DFT results

formula  space group  case  theory  remark  result  experiment
Ti3C2Ge  P63/mmc  -  DFT-r2SCAN  -  ρ$_{ab}$ (phonon-limited, 300 K) 15.28 micro-ohm cm; phonon-limited resistivity along the c axis at 300 K 21.47 micro-ohm cm; λ 0.277; mean free path of electrons at 300 K 9.872 nm  resistivity = 26 μΩ cm (295 K)
3R delafossite CuYO$_2$  -  +1.5% [11$\bar{2}$0]/[1$\bar{1}$00] shear strain  DFT-r2SCAN  without LO-TO splitting  highest phonon wavenumber at q = 0 (without LO–TO splitting) 678 cm-1  -